| Compound | Space group | Case | expt. | Method | Remark | Result |
|---|---|---|---|---|---|---|
| CaFe2Si4O12 | C2 | - | - | r2SCAN | not the ground state | density 3.516 g/cm³; mean distance to the nearest neighbour 1.691 Å; lattice constant a 9.672 Å; lattice constant b 8.825 Å; lattice constant c 5.280 Å; β of the conventional cell 107.1 ° |
| Br4 C1 Cd4 | I4/mmm | - | - | r2SCAN | - | density 6.571 g/cm³; mean distance to the nearest neighbour 2.671 Å; lattice constant a 4.937 Å; lattice constant c 16.20 Å; mean distance from the Br site to its 4 nearest neighbours 2.990 Å |
| calcite-type VBO3 | R-3c | - | a = 4.573, c = 14.32 Å (diffraction) | PBEsol | - | density 4.156 g/cm³; mean distance to the nearest neighbour 1.508 Å; lattice constant a 4.596 Å; lattice constant c 14.38 Å; mean distance from the V site to its 6 nearest neighbours 2.008 Å |
| Pt2 S7 Se1 Ti2 | Cm | - | - | PBE | - | density 5.417 g/cm³; mean distance to the nearest neighbour 2.363 Å; lattice constant a 11.74 Å; lattice constant b 7.308 Å; lattice constant c 6.895 Å; β of the conventional cell 125.1 ° |
| Hf1 O6 Sr2 Ti1 | Fm-3m | -2% (001) biaxial strain | - | PBEsol | - | density 6.662 g/cm³; mean distance to the nearest neighbour 2.102 Å; shortest distance from Sr to its first shell of neighbours 2.770 Å; longest distance from Sr to its first shell of neighbours 2.815 Å; strain normal to the (001) plane 1.125 % |
| ordered Mg0.75Hg0.25 | Pm-3m | - | - | PBEsol | - | density 5.497 g/cm³; mean distance to the nearest neighbour 3.080 Å; lattice constant a 4.355 Å; mean distance from the Mg site to its 12 nearest neighbours 3.080 Å |
| Nb1 Si2 Ti1 | Pmm2 | - | - | PBEsol | - | density 5.498 g/cm³; mean distance to the nearest neighbour 2.586 Å; lattice constant a 3.518 Å; lattice constant b 3.770 Å; lattice constant c 4.485 Å; mean distance from the Nb site to its 12 nearest neighbours 2.791 Å |
| In2 La1 Pd1 | Cmmm | - | - | PBEsol | - | density 8.184 g/cm³; mean distance to the nearest neighbour 2.840 Å; lattice constant a 4.577 Å; lattice constant b 21.25 Å; lattice constant c 3.964 Å; mean distance from the Pd site to its 6 nearest neighbours 2.875 Å |
| B1 ZrC | - | - | density 6.7 g/cm³ (theoretical density), a = 4.698 Å (face-centred cubic) | PBE | - | density 6.553 g/cm³; mean distance to the nearest neighbour 2.356 Å; lattice constant a 4.712 Å; mean distance from the Zr site to its 6 nearest neighbours 2.356 Å |
| GaScO3 | R3 | - | - | PBEsol | - | density 4.905 g/cm³; mean distance to the nearest neighbour 1.977 Å; lattice constant a 5.239 Å; lattice constant c 13.90 Å; mean distance from the Sc site to its 6 nearest neighbours 2.117 Å |
| Be1 Se4 Zn3 | P3m1 | - | - | PBEsol | - | density 5.136 g/cm³; mean distance to the nearest neighbour 2.359 Å; lattice constant a 3.891 Å; lattice constant c 12.85 Å; mean distance from the Se site to its 4 nearest neighbours 2.393 Å |
| Ge4 Pb1 Sn1 | C2 | - | - | PBEsol | - | density 7.265 g/cm³; mean distance to the nearest neighbour 2.613 Å; lattice constant a 9.135 Å; lattice constant b 9.127 Å; lattice constant c 6.760 Å; β of the conventional cell 90.26 ° |
| Ca1 Hf2 O6 Sr1 | Amm2 | - | - | PBEsol | - | density 7.044 g/cm³; mean distance to the nearest neighbour 2.107 Å; lattice constant a 8.140 Å; lattice constant b 5.738 Å; lattice constant c 5.861 Å; mean distance from the Hf site to its 6 nearest neighbours 2.052 Å |
| Ba1 O6 Sr1 Zr2 | Pmm2 | - | - | PBEsol | - | density 5.789 g/cm³; mean distance to the nearest neighbour 2.216 Å; lattice constant a 4.160 Å; lattice constant b 8.315 Å; lattice constant c 4.174 Å; mean distance from the Sr site to its 4 nearest neighbours 2.740 Å |
| fluorite-type CoSi2 | Fm-3m | +1.2% (001) biaxial strain | unstrained CoSi2 (Fm-3m): density 4.9 g/cm³ (300 K) | PBE | - | density 4.926 g/cm³; mean distance to the nearest neighbour 2.327 Å; shortest distance from Si to its first shell of neighbours 2.327 Å; longest distance from Si to its first shell of neighbours 2.327 Å; strain normal to the (001) plane -1.482 % |
| C1 Fe6 Se1 Zn2 | P4/mmm | - | - | PBEsol | - | density 7.002 g/cm³; mean distance to the nearest neighbour 2.109 Å; lattice constant a 4.084 Å; lattice constant c 7.917 Å; mean distance from the Fe site to its first shell of neighbours 1.986 Å |
| cubic perovskite LaScO3 | Pm-3m | - | LaScO3 (perovskite, Pnma): density 5.786 g/cm³ (from unit-cell volume) | PBEsol | - | density 5.888 g/cm³; mean distance to the nearest neighbour 2.181 Å; lattice constant a 4.029 Å; mean distance from the Sc site to its 6 nearest neighbours 2.014 Å |
| N2 Sc1 Y1 | P2/m | - | - | PBEsol | - | density 5.268 g/cm³; mean distance to the nearest neighbour 2.313 Å; lattice constant a 5.722 Å; lattice constant b 3.306 Å; lattice constant c 10.96 Å; β of the conventional cell 100.1 ° |
| ordered MoS1.5Se0.5 | Pmn21 | - | - | PBE+D3(BJ) | - | density 5.687 g/cm³; mean distance to the nearest neighbour 2.419 Å; lattice constant a 3.179 Å; lattice constant b 5.501 Å; lattice constant c 12.26 Å |
| Al1 O6 Sc2 Ti1 | P4/mmm | - | - | PBE | - | density 4.088 g/cm³; mean distance to the nearest neighbour 1.979 Å; lattice constant a 3.760 Å; lattice constant c 7.491 Å; mean distance from the Sc site to its 12 nearest neighbours 2.661 Å |
| Co3 Pt1 Te4 | P2/m | - | - | PBE | - | density 9.704 g/cm³; mean distance to the nearest neighbour 2.626 Å; lattice constant a 5.393 Å; lattice constant b 3.992 Å; lattice constant c 7.016 Å; β of the conventional cell 91.46 ° |
| Br5 Ca1 I1 Rb2 Sn1 | Pmmm | - | - | PBEsol | - | density 3.703 g/cm³; mean distance to the nearest neighbour 3.088 Å; lattice constant a 5.676 Å; lattice constant b 5.936 Å; lattice constant c 11.40 Å; mean distance from the Ca site to its 6 nearest neighbours 2.876 Å |
| Ba2PbHf3O9 | P4/mmm | - | - | PBEsol | - | density 9.028 g/cm³; mean distance to the nearest neighbour 2.240 Å; lattice constant a 4.145 Å; lattice constant c 12.43 Å; mean distance from the Hf site to its 6 nearest neighbours 2.072 Å |
| Ba1 Mn1 O3 | P63mc | - | density 6.06 g/cm³ (α, BaNiO3 type, pycnometry), a = 5.7, c = 4.816 Å (powder X-ray diffraction) | PBEsol | not the ground state | density 5.894 g/cm³; mean distance to the nearest neighbour 2.088 Å; lattice constant a 5.673 Å; lattice constant c 4.858 Å; shortest distance from Mn to another atom 1.898 Å |
| Bi | P63/mmc | - | Bi (phase not stated): density 9.8 g/cm³ (solid phase) | PBE | - | density 10.97 g/cm³; mean distance to the nearest neighbour 3.524 Å; lattice constant a 3.524 Å; lattice constant c 5.883 Å; shortest distance from Bi to another atom 3.524 Å |
| In1 Mg1 | R-3m | - | - | PBEsol | - | density 5.068 g/cm³; mean distance to the nearest neighbour 3.047 Å; lattice constant a 3.340 Å; lattice constant c 14.16 Å; mean distance from the Mg site to its 6 nearest neighbours 3.047 Å |
| Hf1 S6 Sn2 | P-3m1 | - | - | PBE+D3(BJ) | - | density 5.056 g/cm³; mean distance to the nearest neighbour 2.565 Å; lattice constant a 3.643 Å; lattice constant c 17.38 Å; mean distance from the Hf site to its 6 nearest neighbours 2.546 Å |
| B2 LiAu | - | - | - | PBE | - | density 11.15 g/cm³; mean distance to the nearest neighbour 2.701 Å; lattice constant a 3.119 Å; mean distance from the Li site to its 8 nearest neighbours 2.701 Å |
| 1T-PtSe2 | P-3m1 | - | density 9.53 g/cm³, a = 3.728, c = 5.081 Å (Cd(OH)2 type, 293 K, X-ray powder diffraction) | PBE+D3(BJ) | - | density 9.897 g/cm³; mean distance to the nearest neighbour 2.527 Å; lattice constant a 3.772 Å; lattice constant c 4.808 Å; mean distance from the Se site to its 3 nearest neighbours 2.527 Å |
| Pb2HfTiO6 | P4/mmm | started as Pmmm | - | r2SCAN | - | density 9.309 g/cm³; mean distance to the nearest neighbour 2.145 Å; lattice constant a 4.049 Å; lattice constant c 8.017 Å; shortest distance from Pb to another atom 2.784 Å |
| Hg1 Sb1 | Pbca | - | - | PBEsol | - | density 9.283 g/cm³; mean distance to the nearest neighbour 2.770 Å; lattice constant a 6.665 Å; lattice constant b 8.174 Å; lattice constant c 8.468 Å; mean distance from the Hg site to its 5 nearest neighbours 3.026 Å |
| Ga2 N1 P1 | P-3m1 | - | - | r2SCAN+rVV10 | - | density 5.934 g/cm³; mean distance to the nearest neighbour 2.280 Å; lattice constant a 3.099 Å; lattice constant c 6.206 Å; mean distance from the Ga site to its 3 nearest neighbours 2.181 Å |